First-principles data

[MACE-MPA-0 (machine-learned potential)] HfNb2P (Cmcm) (remark: without LO-TO splitting): highest phonon wavenumber at q = 0 (without LO–TO splitting) = 314 cm⁻¹
[GGA-PBEsol] Li9Mg2ZnO3 (P-3m1) (remark: without LO-TO splitting): highest phonon wavenumber at q = 0 (without LO–TO splitting) = 458 cm⁻¹
[PET-OMat-S (machine-learned potential)] Ti3Ni4 (I4/mmm) (remark: without LO-TO splitting): highest phonon wavenumber at q = 0 (without LO–TO splitting) = 268 cm⁻¹
[Stillinger-Weber (force field)] ordered Zn0.5Hg0.5S0.25Se0.5Te0.25 (Amm2) (remark: without LO-TO splitting): highest phonon wavenumber at q = 0 (without LO–TO splitting) = 402 cm⁻¹
[PET-OMAD-S+D3(BJ) (machine-learned potential)] ordered Ga0.75Al0.25Te0.25Se0.75 (P3m1) (remark: without LO-TO splitting): highest phonon wavenumber at q = 0 (without LO–TO splitting) = 408 cm⁻¹
[SevenNet-0 (machine-learned potential)] As3Se3O (P63/m) (remark: doubtful: it relaxed to a cell whose proportions differ from the given one's by over 8%; without LO-TO splitting): highest phonon wavenumber at q = 0 (without LO–TO splitting) = 280 cm⁻¹
[MACE-MPA-0 (machine-learned potential)] Nb2MoCo6Al3 (P4/mmm) (remark: without LO-TO splitting): highest phonon wavenumber at q = 0 (without LO–TO splitting) = 323 cm⁻¹
[GGA-PBEsol] BeIn2SiN4 (I-42m) (remark: without LO-TO splitting): highest phonon wavenumber at q = 0 (without LO–TO splitting) = 736 cm⁻¹
[GGA-PBEsol] WZ indium monophosphide (remark: without LO-TO splitting): highest phonon wavenumber at q = 0 (without LO–TO splitting) = 326 cm⁻¹; vs expt.: InP (zinc blende (B3), F-43m): highest zone-centre phonon = 306.9 cm⁻¹ (confocal micro-Raman)
[PET-OMat-S (machine-learned potential)] ScBi2AlGaN5 (Cm) (remark: without LO-TO splitting): highest phonon wavenumber at q = 0 (without LO–TO splitting) = 722 cm⁻¹
[PET-MAD-S 1.6 (machine-learned potential)] CaCd5As4 (P-3m1) (remark: without LO-TO splitting): highest phonon wavenumber at q = 0 (without LO–TO splitting) = 196 cm⁻¹
[rVV10] W2NbS5Te (P3m1) (remark: without LO-TO splitting): highest phonon wavenumber at q = 0 (without LO–TO splitting) = 398 cm⁻¹
[GGA-PBEsol] FrAg2CuTe2 (C2/m) (remark: without LO-TO splitting): highest phonon wavenumber at q = 0 (without LO–TO splitting) = 273 cm⁻¹
[GGA-PBEsol] CdSc4Ir2 (R-3m) (remark: without LO-TO splitting): highest phonon wavenumber at q = 0 (without LO–TO splitting) = 270 cm⁻¹
[MACE-MPA-0 (machine-learned potential)] Nb7W6O30 (P3) (remark: without LO-TO splitting): highest phonon wavenumber at q = 0 (without LO–TO splitting) = 810 cm⁻¹
[r2SCAN+D3(BJ)] C12H12CrO6 (R3), at 1 GPa (remark: without LO-TO splitting): highest phonon wavenumber at q = 0 (without LO–TO splitting) = 3312 cm⁻¹